First-principles data

According to r²SCAN, GePd2Sc [Fm-3m] has a formation energy of -0.79 eV per atom.
At the r²SCAN level, Cu3GaZn2 [P2/c] shows a formation energy of -0.10 eV per atom.
According to r2SCAN+rVV10, KS2Sb [C2/c] has a formation energy of -0.87 eV per atom.
At the r²SCAN level, C4HfTa3 [Pm-3m] shows a formation energy of -0.80 eV per atom.
According to HSE06, Hf4O11Te [P-1] has a formation energy of -2.88 eV per atom.
At the r2SCANh level, wurtzite AlAs [P63mc] shows a formation energy of -0.65 eV per atom. Measurements on AlAs (F-43m) find a formation enthalpy of -27.8 kcal/mol (298 K).
According to r²SCAN, Ba2HfNbO6 [Fm-3m] has a formation energy of -3.35 eV per atom.
According to r2SCAN+rVV10, Sn3As2Te [P-3m1] has a formation energy of -0.12 eV per atom.
According to LDA, In3PtRhRuZr3 [P-6] has a formation energy of -0.67 eV per atom.
According to r²SCAN, Cs2F4O2W [Cm] has a formation energy of -2.91 eV per atom.
According to PBE0, CsEr2O12TaW2 [C2/c] has a formation energy of -2.84 eV per atom.
According to r²SCAN, BiNbO4 [P2/c] has a formation energy of -2.29 eV per atom.
According to r2SCAN+rVV10, CaPbSe2 [R-3m] has a formation energy of -1.49 eV per atom.
At the r²SCAN level, BAsO3 [Cc] shows a formation energy of -1.88 eV per atom.
According to r2SCANh, BeCN2 [I-4m2] has a formation energy of -0.54 eV per atom.
At the r2SCAN+U level, Na4NiO3 [Cc] shows a formation energy of -1.30 eV per atom.
At the HSE06 level, BiIn7Sb2Te6 [P3m1] shows a formation energy of -0.35 eV per atom.
At the HSE06 level, CuGe2LiTe3 [Cm] shows a formation energy of -0.27 eV per atom.
According to r²SCAN, gamma2′-AuCd has a formation energy of -0.21 eV per atom. As measured, AuCd (Pm-3m) has a formation enthalpy of -37.8 kJ/mol.
According to r2SCAN+rVV10, scandium pyrogermanate [Fd-3m] has a formation energy of -2.85 eV per atom.
According to r²SCAN, Hf2ZrMoO [P4/mmm] has a formation energy of -1.18 eV per atom.
According to r²SCAN, SrNi4P12 [Im-3] has a formation energy of -0.41 eV per atom.
According to r²SCAN, Ga2GeN4Zn [I-42m] has a formation energy of -0.49 eV per atom.
At the r²SCAN level, MoN6Nb2Zr2 [Amm2] (NSP calculation) shows a formation energy of -1.41 eV per atom.